{"formula": "Pb₂ZrNbO₆", "sg": "P4mm, #99", "case": "under biaxial strain of -1.2% in the (001) plane", "xc": "GGA-PBEsol", "mean atomic volume [Å³ per atom]": 13.8}
{"formula": "Hg₄TeSeS₂", "sg": "Cm, #8", "xc": "GGA-PBEsol", "mean atomic volume [Å³ per atom]": 28.5}
{"formula": "InGa₃Al₂N₆", "sg": "Cm, #8", "case": "under biaxial strain of +2% in the (001) plane", "xc": "r²SCAN", "mean atomic volume [Å³ per atom]": 12.0}
{"formula": "HfNiGe₅", "sg": "P4/mmm, #123", "xc": "GGA-PBE", "mean atomic volume [Å³ per atom]": 17.7}
{"formula": "CoCuIn", "sg": "P6₃/mmc, #194", "xc": "GGA-PBE", "mean atomic volume [Å³ per atom]": 14.7}
{"formula": "hexagonal ZnS", "case": "under biaxial strain of +1.5% in the (101̄0) plane", "experimental value": "unstrained ZnS (P63mc): volume = 19.81 Å³/atom (diffraction)", "xc": "Stillinger-Weber (force field)", "mean atomic volume [Å³ per atom]": 20.0}
{"formula": "δ-TiH2", "sg": "Fm-3m", "experimental value": "volume = 7.25 Å³/atom (diffraction)", "xc": "GGA-PBE", "mean atomic volume [Å³ per atom]": 7.2}
{"formula": "In₇P₅As₂", "sg": "R3m, #160", "case": "under biaxial strain of +0.5% in the (0001) plane", "xc": "SevenNet-0 (machine-learned potential)", "mean atomic volume [Å³ per atom]": 27.4}
{"formula": "CoSbS", "sg": "P2₁3, #198", "case": "under biaxial strain of -1.6% in the (001) plane", "experimental value": "unstrained CoSbS (Pmn21): volume = 17.15 Å³/atom (diffraction)", "xc": "GGA-PBEsol", "mean atomic volume [Å³ per atom]": 15.5}
{"formula": "ordered Hf₀.₂₅Ti₀.₇₅Si", "sg": "Pmmm, #47", "case": "under 2.5 GPa pressure", "xc": "PET-OMat-S (machine-learned potential)", "mean atomic volume [Å³ per atom]": 15.1}
{"formula": "PbAlGeH", "sg": "P3m1, #156", "case": "uniaxially strained by +1.5% along [0001]", "xc": "DFT-LDA", "mean atomic volume [Å³ per atom]": 17.9}
{"formula": "PbTiO₃", "sg": "Pm3̄m, #221", "case": "under 5 GPa pressure", "experimental value": "PbTiO3 (P4mm) at ambient pressure: volume = 12.67 Å³/atom (158 K, diffraction)", "xc": "rVV10", "mean atomic volume [Å³ per atom]": 12.3}
{"formula": "rock-salt MgSe", "sg": "Fm3̄m, #225", "xc": "PET-OMat-S+D3(BJ) (machine-learned potential)", "mean atomic volume [Å³ per atom]": 20.0}
{"formula": "GeAs2Te4", "sg": "I-4m2", "case": "at 2 GPa", "xc": "GGA-PBEsol", "mean atomic volume [Å³ per atom]": 26.3}
{"formula": "WNbV₂O₈", "sg": "Cmmm, #65", "xc": "DFT-LDA", "mean atomic volume [Å³ per atom]": 10.3}
{"formula": "Cd₄S₂SeTe", "sg": "Cm, #8", "case": "uniaxially strained by -1.5% along [010]", "xc": "Stillinger-Weber (force field)", "mean atomic volume [Å³ per atom]": 27.5}